With MACE-MPA-0+D3(BJ) (machine-learned potential), we obtain for Sc2Zn2CdO6 (R3m) (remark: without LO-TO splitting) a top zone-centre optical mode of 637 1/cm.
With DFT (LDA), we obtain for half-Heusler TiNiGe (F-43m) (remark: without LO-TO splitting) a top zone-centre optical mode of 296 1/cm.
In experiments on MgTe (phase not stated), the zone-centre TO phonon is 235 cm⁻¹ (300 K, Raman spectroscopy). With DFT-PBE, we obtain for rock-salt magnesium telluride (remark: without LO-TO splitting) a top zone-centre optical mode of 141 1/cm.
With DFT-PBEsol, we obtain for Ga2NAs (P-4m2) (remark: without LO-TO splitting) a top zone-centre optical mode of 459 1/cm.
Experiment gives InAs (P63mc) a highest zone-centre phonon of 217.2 cm⁻¹ (nanostructure, 78 K, Raman scattering). With PET-OMat-S (machine-learned potential), we obtain for WZ indium arsenide (cell parameters taken from InP) (remark: without LO-TO splitting) a top zone-centre optical mode of 231 1/cm.
In the lab, unstrained MgSiO3 (R-3) shows a highest zone-centre phonon of 802 cm⁻¹ (powder, 293 K, Raman spectroscopy). With MACE-MPA-0 (machine-learned potential), we obtain for akimotoite (magnesium metasilicate) (R-3) (under biaxial strain of -1.5% in the (0001) plane) (remark: without LO-TO splitting) a top zone-centre optical mode of 769 1/cm.
Calculations on ZnLi6O4 (P42/nmc) with rigid-ion Morse (force field) (remark: without LO-TO splitting) yield a top zone-centre optical mode of 736 1/cm.
Calculations on WGeSi (I4mm) (under biaxial strain of -0.75% in the (001) plane) with DFT-PBE (remark: without LO-TO splitting) yield a top zone-centre optical mode of 357 1/cm.
Calculations on AlInN2 (P3m1) ((0001)-plane biaxial strain: +1.5%, cell clamped out of plane) with r²SCAN+D3(BJ) (remark: without LO-TO splitting) yield a top zone-centre optical mode of 708 1/cm.
With DFT (LDA), we obtain for NbTaK2O6 (Fm-3m) (P = 2.5 GPa) (remark: without LO-TO splitting) a top zone-centre optical mode of 946 1/cm.
Calculations on Nb2CN (P-3m1) (+2% biaxial strain in the (0001) plane, other dimensions held) with PET-OMat-S (machine-learned potential) (remark: without LO-TO splitting) yield a top zone-centre optical mode of 656 1/cm.
Calculations on Ga2InAsSb2 (I-4m2) with PET-MAD-S 1.6 (machine-learned potential) (remark: without LO-TO splitting) yield a top zone-centre optical mode of 237 1/cm.
With DFT-PBE, we obtain for CuPt-ordered In2PAs (+1% [0001] uniaxial strain) (remark: without LO-TO splitting) a top zone-centre optical mode of 287 1/cm.
Calculations on HgMgSe2 (R3m) (under biaxial strain of -1.6% in the (0001) plane) with DFT-PBE (remark: without LO-TO splitting) yield a top zone-centre optical mode of 265 1/cm.
Calculations on 3C-germanium carbide (+2.4% [111] uniaxial strain) with DFT-r2SCAN (remark: without LO-TO splitting) yield a top zone-centre optical mode of 668 1/cm.
Calculations on Rb2ThF6 (P-62m) with DFT-PBEsol (remark: without LO-TO splitting) yield a top zone-centre optical mode of 439 1/cm.
In experiments on WS2 (P63/mmc), the highest zone-centre phonon is 438 cm⁻¹ (at 300 K, by infrared reflectance, on a pressed pellet). Calculations on rhombohedral tungsten disulfide ([1-100], [0001] shear strain component = +1.2%) with PBE+D3(BJ) (remark: without LO-TO splitting) yield a top zone-centre optical mode of 433 1/cm.
With MACE-MPA-0 (machine-learned potential), we obtain for a sheet of TaTeSe (on the lattice of MoTeSe) (remark: without LO-TO splitting) a top zone-centre optical mode of 242 1/cm.
With DFT-PBE, we obtain for SnZnPb4Te6 (P-3m1) (remark: without LO-TO splitting) a top zone-centre optical mode of 125 1/cm.
Calculations on HgVAl4Se8 (F-43m) with PET-OMat-S (machine-learned potential) (remark: without LO-TO splitting) yield a top zone-centre optical mode of 333 1/cm.
Experiment gives RbBr (Fm-3m) a highest zone-centre phonon of 88 cm⁻¹ (film, far-infrared transmission). Calculations on rubidium bromide (Pm-3m) with PBEsol+D3(BJ) (remark: without LO-TO splitting) yield a top zone-centre optical mode of 91 1/cm.
As measured, BaSnO3 (cubic perovskite, Pm-3m) has a highest zone-centre phonon of 723 cm⁻¹ (single crystal, LO3 mode, flux-grown, far-IR spectroscopy). Calculations on cubic perovskite barium stannate (+1% [111] uniaxial strain) with CHGNet 0.3.0 (machine-learned potential) (remark: without LO-TO splitting) yield a top zone-centre optical mode of 514 1/cm.
Calculations on Nb2Se5 (Pmm2) with MACE-MPA-0 (machine-learned potential) (remark: without LO-TO splitting) yield a top zone-centre optical mode of 215 1/cm.
Experiment gives unstrained Mg2TiO4 (alloy, Fd-3m) a highest zone-centre phonon of 728 cm⁻¹ (Raman spectroscopy). Calculations on Mg2TiO4 (Fd-3m) (on the lattice of Mg2SiO4) with DFT-PBE (remark: without LO-TO splitting) yield a top zone-centre optical mode of 845 1/cm.